DFT results

V5Cr(10-10) surface (space group P63/mmc), d_slab = 12.8 Å
functional: r²SCAN
surface energy γ: 2.78 J m-2

Y3Sc2 (space group C2/c)
functional: PET-MAD-S 1.6 (machine-learned potential)
GH: 25.21 GPa
Young's modulus (Voigt–Reuss–Hill average): 62.67 GPa
Poisson's ratio from the Hill-averaged bulk and shear moduli: 0.243
longitudinal acoustic velocity (polycrystalline average): 4.336 km/s
transverse elastic wave velocity in the polycrystal: 2.527 km/s
Debye characteristic temperature from elastic data: 268.6 K

MnSn4Te5(110) surface (space group I4), d_slab = 13.8 Å
functional: r²SCAN
remark: not the ground state
net magnetization: 0.50 μ_B/atom

Tl2HfCl4I2 (space group C2/m)
functional: PET-OMat-S (machine-learned potential)
Debye characteristic temperature from elastic data: 87.69 K

aluminum diboride (space group P6/mmm), Al-site Ag, 1/24 substitution
functional: WC
remark: doubtful: it includes the strain energy of another functional's geometry
substitutional energy: 1.96 eV

MoPd9Ag2 (space group P4/mmm), neutral O interstitial, 24-atom cell
functional: optB88-vdW
DOS within ~0.4 eV of EF: 0.813 states/eV per atom

LaBiO4(001) surface (space group C2/c), d_slab = 4.1 Å
functional: r²SCAN
E_vac − E_CBM: 4.48 eV

Sn3Ge9Si2 (space group P1), neutral Ge vacancy (site 4 of 9), 28-atom supercell
functional: HSE06
theoretical HOMO-LUMO gap: 0.000 eV

Pd2AuCu2, (001)-cut slab, ~9 Å slab cut parallel to {110} of the tetragonal parent structure, with Zn occupying the outermost Pd sites
functional: HSE06
theoretical band gap: 0.00 eV

ScAuZnAl, (110)-cut slab, approx. thickness 9 Å, Hg instead of the outermost Zn
functional: WC
electron work function: 3.89 eV

InGa3B4As6Sb2 (space group P1)
functional: r²SCAN
mixing enthalpy with respect to Cm In2B2As3Sb and Cm Ga2B2As3Sb: 1.108 meV atom⁻¹

Li2CrCl4 (space group C2/c), neutral Cr interstitial, 28-atom cell, from the pure elements
functional: SevenNet-0 (machine-learned potential)
remark: not the ground state
defect formation energy: 1.70 eV

Rb2PuCl6 (space group P-3m1), Pu-site Bi, dopant: Bi, 16.7%
functional: PBEsol+SOC
remark: doubtful: the moment doesn't fit the electron count, so bands are partly filled on this k-mesh
total magnetization of the cell: 17.33 Bohr magnetons
highest spin magnetic moment among all atomic sites: 3.720 Bohr magnetons
highest atom-resolved orbital moment mL in absolute value: 2.919 Bohr magnetons

chalcopyrite zinc silicon phosphide
functional: vdW-DF-cx+U
theoretical maximum bandgap in the neighbourhood of the Fermi energy: 1.317 eV
theoretical HOMO-LUMO gap: 1.317 eV
measured: band gap = 2.07 eV (experimental pseudodirect gap quoted from Landolt-Börnstein)

LaPdAuSn2(100) surface (space group P4/nmm), d_slab = 9.2 Å
functional: MGGAC
DOS within ~0.2 eV of EF: 0.553 states/eV per atom

Ni3AgIn2 (space group P-6m2), In-site Zn (6-fold site), 1/12 substitution
functional: PBEsol
substitutional energy: 0.54 eV